Simulation summary

berndtite (stannic sulfide) (space group P-3m1, trigonal), 2D sheet, 2 layers thick by PBE0@PBE → calculated energy band gap 3.01 eV; vs measured: SnS2 (P-3m1): band gap = 2.27 eV (monolayer)
Co2CuNaO4 (space group P-1, triclinic) by GGA-PBE → calculated energy band gap 0.57 eV
InS (space group P63/mmc), sheet, 3 layers by HSE06@PBE → calculated energy band gap 1.85 eV; vs measured: bulk InS (orthorhombic, Pnnm): band gap = 2.07 eV (4.2 K)
CoNiS2 (space group P-3m1, trigonal) by DFT-LDA → calculated energy band gap 0.00 eV
ordered GeS0.5Se0.5 (space group Pmc2_1, orthorhombic), 2D sheet, 1-layer slab by rev-vdW-DF2 → calculated energy band gap 1.30 eV; vs measured: bulk GeS0.5Se0.5 (alloy, Pnma): band gap = 1.38 eV (polarised absorption and photoreflectance)
yttrium(III) oxide (Y2O3) (space group R-3c, rhombohedral), (0001) face, film thickness 10.0 Å by HSE06@PBE → calculated energy band gap 3.80 eV; vs measured: bulk Y2O3 (Ia-3): band gap = 5.6 eV (approximate)
ordered In0.5Ga0.5N(11-20) surface (space group P3m1, trigonal), film thickness 10.1 Å by HSE06@PBE → calculated energy band gap 1.66 eV; vs measured: In0.5Ga0.5N (alloy, wurtzite, P63mc): band gap = 1.75 eV (film, 295 K, optical absorption)
1T-NiTe2 (space group P-3m1), (11-20) surface, 3.9 Å film by r²SCAN → calculated energy band gap 0.00 eV; vs measured: bulk NiTe2 (P-3m1): band gap = 0 eV (a metal, no gap)